First-principles data

Crystal	Space group	Functional	V/N [Å3/atom]	experiment
CsF4Mo	#53	PBE	19.5	-
H7Ti2V	#164	PBEsol	6.1	-
AgAlEu2Sn2	#156	r2SCAN+rVV10	25.4	-
CuF4K2	#64	r2SCAN+rVV10	15.1	volume 15.85 Å³/atom (diffraction)
CsNO2	Cmcm	r2SCAN+rVV10	19.6	-
BaF5La	#15	r2SCAN+rVV10	16.2	-
Na11Pd2Au7	C2/m	r²SCAN	21.1	-
H3PdRb3	#123	r²SCAN	24.9	-
BrCl5Pd3	#2	r2SCAN+rVV10	23.3	-
Bi3Na7	#87	PBE	29.2	-
δ-CuTi	-	PBE	14.3	volume 14.08 Å³/atom (diffraction)
BaLi4SrTe4	#10	HSEsol	29.2	-
Li2S4W	#82	r²SCAN	23.4	-
Ca2FeN2	#72	r²SCAN	14.0	-
AsMn2TeTl	#63	r²SCAN	26.3	-
Al2BeRu	#225	r²SCAN	12.7	-